Computed values

Crystal & Space group & Case & Theory & Remark & Result & experiment \\
\hline
Mg2Cd2SeTe3 & Pmm2 & - & r²SCAN & - & E_form -0.9 eV per atom & - \\
Ba4SbAs3O14 & C2/m & - & r²SCAN & - & mass per unit volume 6.261 g/cc; average nearest-neighbor distance 1.982 Å; lattice parameter a 10.73 Å; b lattice parameter 10.25 Å; c-axis lattice parameter 7.489 Å; interaxial angle β in the conventional cell 133.9 ° & - \\
L12 AgPt3 & - & - & SevenNet-l3i5 (machine-learned potential) & without LO-TO splitting & maximum zone-center phonon frequency (no LO-TO splitting) 173 1/cm & - \\
SrCaZnAs2 & Cmc21 & -0.8% biaxial strain in the (100) plane & PBEsol & - & min. optical phonon freq. at Γ (imag. as negative) 77.39 1/cm & - \\
AlNb2TaB8 & P6/mmm & - & PBEsol & - & bulk modulus K 260 GPa & - \\
NiCuMoTi3 & I4/mmm & (110) biaxial strain, ε = -1% & HSE06 & - & calculated energy gap 0.0 eV & - \\
ZnCoRuTa & F-43m & - & LAK & - & volume per atom 14 Å³/atom & - \\
half-Heusler PdTiGe & - & - & r²SCAN & - & volume per atom 17 Å³/atom & PdTiGe (P-62m): volume 15.52 Å³/atom (293 K, diffraction) \\